Compound & Space group & Case & expt. & Theory & Remark & Result \\
\hline
Ti2FeCoSb2(11-20) surface & R3m, rhombohedral & 6.2 Å film & - & DFT (r2SCAN) & doubtful & electron affinity (EA) 4.14 eV \\
AgCu6 & Immm, orthorhombic & - & - & DFT (r2SCAN) & - & ΔHf 0.06 eV/atom \\
TiS2I2 & P-1, triclinic & freestanding sheet, 2 layers & - & vdW-DF-C09 & - & electron affinity (EA) 5.08 eV \\
Ta3W2Mo2(100) surface & P-1, triclinic & 8.1 Å film & - & DFT (r2SCAN) & - & calculated band gap Eg 0.00 eV \\
ordered Mg0.5Cd0.5Se(11-20) surface & R-3m, rhombohedral & 3.9 Å film & - & DFT-LDA & - & electron affinity (EA) 4.40 eV \\
RbK2OsO4(100) surface & I-4m2, tetragonal & 6.3 Å film & - & hybrid DFT (HSE06) & - & calculated band gap Eg 1.56 eV \\
Cu3PS4 (copper(I) tetrathiophosphate) & P-43m, cubic & neutral antisite phosphorus on the copper sublattice, 32-atom cell, from the pure elements & - & PET-OMat-S (machine-learned potential) & - & formation energy E_f 1.77 eV \\
Sr5Al5Sn & P-6m2 & - & - & DFT-LDA & doubtful & average DOS within approximately ±0.4 eV of the Fermi level 0.430 states/eV per atom \\
hexagonal CsAlF4 & P-62m & - & - & r2SCAN+D3(BJ)-ATM & - & calculated max. energy gap near EF 8.132 eV; calculated ε(lowest unoccupied) − ε(highest occupied) 8.132 eV \\
TiNbSi & P31m, trigonal & molybdenum on the titanium site, 1 in 9 & - & DFT (r2SCAN) & - & substitution energy E_sub 0.95 eV \\
Ti2Cu3Al(010) surface & Cmmm, orthorhombic & 12.7 Å film & - & DFT (PBEsol) & - & magnetic moment per atom 0.18 Bohr magnetons per atom \\
W2RuNi & P4/mmm, tetragonal & - & - & DFT-LDA & - & average DOS within approximately ±0.4 eV of the Fermi level 0.621 states/eV per atom \\
Al3In3Ga2P2As6 & Cm, monoclinic & - & - & PET-MAD-S 1.6+D3(BJ) (machine-learned potential) & - & B0 67 GPa \\
Sr2CeO4 (distrontium cerium oxide) & Pbam, orthorhombic & (010) slab, 10.3 Å film & - & hybrid DFT (HSE06) & - & E_surf 0.86 J/m2 \\
magnesium metasilicate post-perovskite & - & palladium on the magnesium site, 1 in 12 & - & SevenNet-0+D3(BJ) (machine-learned potential) & - & substitution energy E_sub 6.55 eV \\
NbW2Mo4(100) surface & I4mm, tetragonal & 6.3 Å film & - & DFT (PBEsol) & doubtful: the cells may differ in a second way, such as a distortion that only some of them made, so their differences needn't come from the stated change & E_surf 3.76 J/m2 \\
MoCr2 & Fd-3m, cubic & neutral molybdenum-site vacancy, 24-atom cell & - & optB86b-vdW & - & average DOS within approximately ±0.4 eV of the Fermi level 1.141 states/eV per atom \\
CuGaSiO4 & I212121, orthorhombic & neutral interstitial fluorine, 28-atom cell & - & RS-DDH & - & calculated ε(lowest unoccupied) − ε(highest occupied) 1.283 eV; net spin magnetization integrated over the cell 1 Bohr magnetons; max. atomic spin moment ms 0.427 Bohr magnetons \\
V3W5 & Im-3m, cubic & - & - & hybrid DFT (HSE06) & - & average DOS within approximately ±0.4 eV of the Fermi level 0.511 states/eV per atom \\
Pb4SnSe5 & C2/m & - & - & HISS+SOC & doubtful: the gap is so narrow that the bands may be crossed or inverted & calculated Eg (direct) 0.143 eV \\
Sc2RuCo(110) surface & Fm-3m, cubic & 11.0 Å film & - & DFT (PBEsol) & - & average DOS within approximately ±0.2 eV of the Fermi level 0.848 states/eV per atom \\
Bi2OS2 & Cmc21, orthorhombic & - & Bi2OS2 (P4/nmm): optical gap = 0.99 eV (from a Tauc plot that assumes a direct transition, at an unstated temperature, by diffuse reflectance, on a powder) & PBE0+SOC & - & calculated max. energy gap near EF 1.881 eV; calculated ε(lowest unoccupied) − ε(highest occupied) 1.881 eV \\
In9SnBi2 & P4/mmm, tetragonal & neutral indium-site vacancy (site 2 of 4), 24-atom cell & - & DFT (r2SCAN) & - & mean outward NN displacement Δr around the defect -0.092 Å; maximum displacement of a host atom from its unrelaxed position 0.196 Å \\
IrGa2(10-10) surface & P-62m, hexagonal & 18.4 Å film & - & DFT-LDA & doubtful: it includes the strain energy of another functional's geometry & E_surf 1.70 J/m2 \\